Calculated properties

We ran PET-OMAD-S (machine-learned potential) on zinc-blende cadmium selenide (space group F4̄3m) and found that its bulk modulus is 51 GPa. Experimentally, CdSe (wurtzite, P63mc) has a bulk modulus of 53 GPa.
When cubic CdZnAl₄O₈ (space group F4̄3m) is calculated with GGA-PBE, the mean electron mass is 0.32 electron masses.